DFT results

Crystal & Symmetry & Theory & Result & lab value \\
\hline
YNiZn & P-62m & r2SCAN & computed band gap 0.00 eV & - \\
Mg2RuGa6 & P-3m1 & r2SCAN & colour CIELAB (L*) 80; colour CIELAB (a*) 1; colour CIELAB (b*) -4; colour CIELAB (C*) 4 & - \\
Sc$_2$SeS$_2$ & #71 & r2SCAN & elastic constant (C44) 21.2 GPa; elastic constant (C55) 46.1 GPa; elastic constant (C66) 38.7 GPa & - \\
YSi$_2$ & #12 & r2SCAN & volume 19.8 Å³/atom & YSi2 (P6/mmm): volume 17.71 Å³/atom (diffraction) \\
LaLuO2 & R-3m & HSE06 & computed band gap 0.00 eV & - \\
Li$_2$MgPuSe$_4$ & #10 & r2SCAN & energy above hull 24 meV/atom; cohesive energy 3.78 eV/atom; density 5.62 g/cm³; formation energy with spin-orbit coupling -1.509 eV/atom & - \\
Ca6IrAg5 & Cmmm & r2SCAN & elastic constant (C11) 77.0 GPa; elastic constant (C12) 26.6 GPa; elastic constant (C13) 34.7 GPa; elastic constant (C22) 72.1 GPa; elastic constant (C23) 36.0 GPa; elastic constant (C33) 62.6 GPa & - \\
Ca$_3$PtIn$_5$ & #189 & r2SCAN & energy of formation -0.67 eV/atom & - \\